Computed values

- hexagonal VHfN₂ [P6̄m2]: PET-OMAD-S (machine-learned potential) incompressibility 275 GPa
- trigonal YInO₃ [P3m1]: GGA-PBE V/N 13.4 Å³/atom; vs lab value: YInO3 (P63cm): volume = 13.86 Å³/atom (diffraction)
- tetragonal NiPdCoFe₃ [P4mm]: GGA-PBE V/N 12.4 Å³/atom
- FePd [R-3m], at 3 GPa: LDA (VWN) net magnetic moment μ 1.56 μB per atom; vs lab value: Fe0.5Pd0.5 (alloy, Fm-3m) at ambient pressure: saturation moment per atom = 1.604 μB
- hexagonal InMo₃Se₃ [P6₃/m], -3% uniaxial strain along [11-20]: LDA strain energy per atom 2.531 meV/atom, σ (uniaxial, tension positive) -1.349 GPa
- orthorhombic PtHfSi [Pnma]: GGA-PBEsol density 14.12 g/cm^3, avg. NN distance rNN 2.546 Å, a 6.520 Å, b-axis length 3.867 Å, c lattice constant 7.496 Å, ⟨d⟩ from the Pt site to its 6 NNs 2.615 Å; vs lab value: a = 6.55, b = 3.881, c = 7.505 Å (quoted from experiment, on the paper's own axes)
- orthorhombic zinc metasilicate (ZnSiO₃) [Pnma]: GGA-PBEsol (remark: without LO-TO splitting) maximum zone-center phonon frequency (no LO-TO splitting) 817 cm-1
- trigonal Sn₅Li₁₃ [P3̄m1]: WC V/N 17.8 Å³/atom; vs lab value: volume = 18.20 Å³/atom (diffraction)
- monoclinic SnMgO₂ [P2₁/m], -0.5% uniaxial strain along [010]: LAK conduction-band effective mass 0.66 m0
- hexagonal niobium phosphide (NbP) [P6̄m2], +1.5% biaxial strain in the (0001) plane: GGA-PBEsol V/N 15.9 Å³/atom
- rhombohedral Ag₃PS₃ [R3c]: MS2 (remark: doubtful: it includes the strain energy of another functional's geometry) formation energy from the elements -0.04 eV/atom
- cubic perovskite potassium magnesium trifluoride, +3.6% biaxial strain in the (001) plane: GGA-PBE density 2.871 g/cm^3, avg. NN distance rNN 2.208 Å, minimum first-shell distance around Mg 1.982 Å, longest Mg–neighbour distance in the first coordination sphere 2.096 Å, strain component in the direction normal to (001) -2.040 %; vs lab value: unstrained KMgF3 (perovskite, Pm-3m): density = 3.15 g/cm³ (single crystal, 293 K, bulk density)
- orthorhombic GaIn₃P₂As₂ [Pmm2]: LDA formation energy from the elements -0.23 eV/atom
- orthorhombic AlGaZnO₄ [Imma], +1% biaxial strain in the (001) plane: PET-OMAD-S (machine-learned potential) strain energy per atom 1.526 meV/atom, avg. in-plane stress (+ = tension) 2.452 GPa
- trigonal CdPbI₄ [P3m1]: PBE+D3(BJ) a 4.365 Å, c lattice constant 13.95 Å, density 5.966 g/cm^3, avg. NN distance rNN 3.120 Å
- orthorhombic Sn₂ScKO₆ [Amm2]: r2SCAN0 theoretical band gap 4.15 eV
- rhombohedral SnNi₃PbS₂ [R3̄m]: SevenNet-l3i5 (machine-learned potential) V/N 17.5 Å³/atom
- trigonal Mo₂SSe₂Te [P3m1]: GW (G0W0@PBE) (remark: doubtful) theoretical band gap 0.80 eV
- low-temperature Sn₂Ni₃, -1% biaxial strain in the (001) plane: PET-MAD-S 1.6 (machine-learned potential) strain energy per atom 2.380 meV/atom, avg. in-plane stress (+ = tension) -2.625 GPa
- WMoN2 [P63/mmc], +0.75% biaxial strain in the (0001) plane: PET-OMat-S (machine-learned potential) lowest optical-branch frequency at the BZ center (negative for an imaginary mode) 75.25 cm-1
- pyrite-type copper diselenide: GGA-PBE (remark: doubtful: it includes the strain energy of another functional's geometry) formation energy from the elements -0.07 eV/atom; vs lab value: CuSe2 (Pnnm): formation enthalpy = -39.31 kJ/mol (powder, 298.15 K, EMF)
- rhombohedral CSi₁₁ [R3]: LDA formation energy from the elements 0.09 eV/atom
- CdI2-type magnesium iodide [P3̄m1]: HSE03 theoretical band gap 4.24 eV
- C11b NbSi2 [I4/mmm], -0.5% biaxial strain in the (001) plane: LDA strain component in the direction normal to (001) 0.253 %
- SnZnSe2 [P3m1]: PET-OMat-S (machine-learned potential) V/N 30.6 Å³/atom
- rhombohedral Nb₄Fe₃O₁₂F₂ [R3̄m]: PBE+U largest on-site spin moment 3.790 Bohr magnetons
- trigonal Al₂GaInN₄ [P3m1], +3% uniaxial strain along [0001]: LDA (remark: doubtful) average high-frequency dielectric constant 6.077, n_avg (long-wavelength limit, mean over directions) 2.465
- MnCl2 [C2/m], +2.25% shear strain between [100] and [010]: GGA-PBEsol net magnetic moment μ 0.00 μB per atom
- α-tungstic oxide [P4/nmm]: r²SCAN polycrystalline shear modulus in the Voigt-Reuss-Hill approximation 98.70 GPa, VRH-averaged elastic modulus E 248.1 GPa, Poisson's ratio (Voigt–Reuss–Hill average) 0.257, longitudinal sound speed in the polycrystalline material 6.614 km/s, aggregate shear-wave velocity VS 3.783 km/s, Debye characteristic temperature from elastic data 519.8 K; vs lab value: WO3 (phase not stated): Debye temperature = 380 K (1 to 55 K, calorimetric, heat capacity)
- tetragonal ordered Mg₀.₅Zn₀.₅O [P4/mmm], +2% uniaxial strain along [100], other dimensions held: GGA-PBE theoretical Eg^dir 2.955 eV; vs lab value: Mg0.5Zn0.5O (alloy, P63mc): band gap = 4.5 eV (film)
- hexagonal close-packed palladium, -2% biaxial strain in the (10-10) plane: GGA-PBEsol DOS near EF (about ±0.2 eV) 2.299 states/eV per atom, strain energy per atom 8.022 meV/atom, avg. in-plane stress (+ = tension) -4.379 GPa
- HfMoN2 [P-3m1], +3% biaxial strain in the (0001) plane: GGA-PBE strain energy per atom 28.56 meV/atom, avg. in-plane stress (+ = tension) 13.23 GPa